Computed values

crystal  symmetry  case  functional  result  observed
MgScZr₂  P4mm  -  MS0  volume 23.4 Å³ per atom  -
Ta7Pt  I4/mmm  -  EAM (force field)  volume 17.9 Å³ per atom  -
Cd5STe4  I-4  +1.12% shear strain between [001] and [110]  HSE06 hybrid DFT  mean distance to the nearest neighbour 2.701 Å; shortest distance from Te to its first shell of neighbours 2.824 Å; longest distance from Te to its first shell of neighbours 2.853 Å  -
Au4Li  I4/mmm  -  r2SCAN meta-GGA  resistivity times mean free path, ρλ (along c) 15.88 10⁻¹⁶ Ω m²  -
BaPd₂Sn₂  C2/m  -  GAM  volume 27.1 Å³ per atom  -
ordered MgLaLiSi₁.₅Ge₀.₅  C2  -  PET-MAD-S 1.6 (machine-learned potential)  volume 21.0 Å³ per atom  -
c-boron monophosphide  -  -1.2% (111) biaxial strain  PBEsol+D3(BJ)  volume 11.1 Å³ per atom  unstrained BP (F-43m): volume = 11.77 Å³/atom (diffraction)
W₂TaMo₃  P4mm  constrained to the Ti₂TaMo₃ lattice  GGA-PBEsol  mean distance to the nearest neighbour 2.726 Å; mean distance from the W site to its 14 nearest neighbours 2.918 Å  -